DFT results

We ran HSE06 on Lu3MgZrN5 (space group Cm, #8) and found that its B (HSE06) is 186 GPa, its HSE06 shear modulus G is 142 GPa and its E (HSE06) is 340 GPa.

We ran r²SCAN on Ti6Ge (space group C2/c, #15) (remark: the magnetic order is undecided) and found that its net spin moment is 0.00 μB/atom.

We ran r²SCAN on AuGe2BO6 (space group P-1, #2) and found that its volume is 11.2 A^3/atom.

We ran r2SCAN+rVV10 on Zn3Te2Se (space group Cc, #9) and found that its shear modulus G is 27 GPa and its Young's modulus of elasticity is 69 GPa.

We ran HSEsol on Na2CuSb (space group Cmcm, #63) and found that its net spin moment is 0.00 μB/atom.

When Cu3CdSbS5 (space group C2221, #20) is calculated with r2SCAN+rVV10, the density is 4.79 g/cm^3, the formation energy with respect to competing phases is 53 meV per atom, the E_coh per atom is 3.56 eV per atom and the density of states at the Fermi level is 0.21 per eV per atom.

We ran r2SCAN+rVV10 on PtV2Te3 (space group P3m1, #156) and found that its density is 8.35 g/cm^3, its formation energy with respect to competing phases is 52 meV per atom, its E_coh per atom is 4.43 eV per atom and its density of states at the Fermi level is 0.26 per eV per atom.

When tetragonal zircon BiVO4 (space group I41/amd) is calculated with the RPA on two polymorphs, the random phase approximation correction to the energy above the starting structure is 0.0 meV per atom, the RPA energy relative to the starting structure is 0.0 meV per atom and the lowering of the energy above the initial structure by the random-phase approximation (RPA) is 0.0 meV per atom.

When BaGe2As2 (space group P42mc, #105) is calculated with G₀W₀@r2SCAN, the computed smallest vertical QP gap minus fundamental QP gap (G₀W₀ without e–h interaction) is 0.23 eV.

We ran r²SCAN on a Bi3Th4PaO15(0001) slab (space group R3m, #160) and found that its surface energy σ is 0.77 J m⁻².

When Bi3GaSe6 (space group P21/m) is calculated with r2SCAN+rVV10, the formation energy from the elements is -0.45 eV per atom.

We ran r²SCAN on Zn3MoO5 (space group P3, #143) and found that its formation energy from the elements is -1.75 eV per atom.

We ran r²SCAN on Ba4TiIr2O12 (space group R-3m, #166) and found that its bulk modulus K is 118 GPa.

We ran r2SCAN+rVV10 on Y4FeAs4O (space group R-3m) and found that its formation energy from the elements is -1.54 eV per atom.

When La5Mn3N8 (space group Pmmm, #47) (transition: Néel) is calculated with r2SCAN linear response, the T_N^MFA (linear response) is 843 K, the Weiss temperature from linear-response exchange parameters is -939 K, the spin-wave bandwidth (linear response) is 124 meV and the spin-wave velocity v_sw from linear-response theory is 49.0 km s⁻¹.

When Al2MoO6 (space group P42/mnm, #136) (spin-paired calculation) is calculated with r²SCAN, the formation energy from the elements is -2.71 eV per atom.

We ran r2SCAN+rVV10 on Be2AsN3 (space group Cmc21) and found that its bulk modulus K is 206 GPa.

We ran r²SCAN on SmMn2Ge2 (space group I4/mmm) and found that its shear modulus G is 55 GPa and its Young's modulus of elasticity is 136 GPa.

When VO2 (vanadium dioxide) (space group F-43m, #216) is calculated with a test of r2SCAN+U's magnetic order (no splitting calculated) (remark: not an altermagnet), the HSE06 mean altermagnetic band splitting is 0.000 eV.

We ran r2SCAN+U on MgVO2 (space group Pmmn) and found that its E(lowest collinear) − E(spin spiral) is 2.3 meV per magnetic atom, its twist rate of the spin spiral is 475 ° per nm, its spin-spiral wavelength λ is 8 Å and its canting angle from collinear alignment of the spin spiral's closest spins that rotate relative to each other is 71 °.

We ran r²SCAN on a β-BaCu2S2(103) slab and found that its surface energy σ is 0.45 J m⁻².

Experiment gives Pr2NiO4 (P42/ncm) a volume of 13.10 Å³/atom (diffraction). When Pr2NiO4 (space group P42/ncm) is calculated with r2SCAN+U, the volume is 13.4 A^3/atom.

We ran r2SCAN+rVV10 on Co2SnBr6 (space group I4mm) and found that its volume is 29.6 A^3/atom.

When the (100) surface of Ba2BiGaO6 (space group Fm-3m) is calculated with r²SCAN, the surface energy σ is 1.05 J m⁻².

We ran r2SCAN+U on Fe4V3O12 (space group R-3, #148) and found that its density is 4.76 g/cm^3.

We ran r²SCAN on tetragonal strontium magnesium tungstate and found that its net spin moment is 0.00 μB/atom.

When Sb2B9N9 (space group P321, #150) is calculated with r2SCAN+rVV10, the density is 3.14 g/cm^3, the formation energy with respect to competing phases is 22 meV per atom and the E_coh per atom is 6.52 eV per atom.

When ZnFe2S4 (space group Pc, #7) (transition: Curie) is calculated with HSE06 fit to orders, the mean-field Curie temperature from HSE06 energy mapping is 1493 K, the θ_CW (HSE06, fit to magnetic configurations) is -1684 K and the magnon bandwidth W from a fit to HSE06 energies of magnetic configurations is 164 meV.

When Ca3CSe (space group P3m1) (no spin) is calculated with r²SCAN, the computed VBM–CBM gap is 0.00 eV.

We ran r²SCAN on Ga2SiO5 (space group P63/mmc) and found that its net spin moment is 0.00 μB/atom.

When Ni2Cr2Se5 (space group I4/mmm, #139) is calculated with r2SCAN+rVV10, the density is 6.02 g/cm^3, the formation energy with respect to competing phases is 251 meV per atom, the E_coh per atom is 3.80 eV per atom and the density of states at the Fermi level is 0.49 per eV per atom.

We ran r²SCAN on MnCuBi (space group P4/nmm, #129) and found that its formation energy from the elements is 0.10 eV per atom.